Q: What does PET-OMat-S (machine-learned potential) give for C15 Au2Pb (-1% (001) biaxial strain)?
A: The volume is 22 Å³/atom.
Measurements on unstrained Au2Pb (Fd-3m) find a volume of 20.75 Å³/atom (diffraction).

Task: estimate the DFT (r2SCAN) result for tetragonal CaPt2AlSn (space group P4/nmm) ([110] axis strained uniaxially by +1%).
Answer: unit-cell parameter a 4.252 Å, cell length c 11.25 Å, ρ 9.403 g/cm^3, mean nearest-neighbour (NN) spacing 2.724 Å, minimum first-shell distance around Ca 3.244 Å and maximum distance from Ca to its first-shell neighbors 3.657 Å

Q: What does hybrid DFT (HSE06) give for PdPtSi2 (space group P4mm)?
A: The volume is 14 Å³/atom.

Q: What does GLLB-SC give for orthorhombic ordered Cs2AuAs0.5P0.5 (space group Amm2) ([100] axis strained uniaxially by -1.6%)?
A: The hole effective mass (harmonic mean over directions) is 1.214 m_e.

Q: What does DFT (r2SCAN) give for tetragonal MgScSn6 (space group P4/mmm)?
A: The E_form is -0.1 eV atom⁻¹.

Q: What does EAM (force field) give for CoPd4Ni2Fe (space group P4mm)?
A: The c44 is 84.65 GPa, the Poisson's ratio (Voigt–Reuss–Hill average) is 0.356, the longitudinal wave velocity of the polycrystalline aggregate is 4.822 km s⁻¹, the isotropic aggregate VS is 2.279 km s⁻¹ and the Debye temperature ΘD from the average sound velocity is 323.0 K.

Q: What does SOGGA give for CoNiCu3 (space group Imm2) (+5.4% shear strain between [001] and [010])?
A: The magnetic moment per atom is 0.4 Bohr magnetons per atom.

Task: estimate the HSE06+D3 result for HfSnS4 (space group C2/m) (+1.5% biaxial strain in the (100) plane).
Answer: maximum distance from Sn to its first-shell neighbors 2.608 Å and strain perpendicular to the (100) plane -0.844 %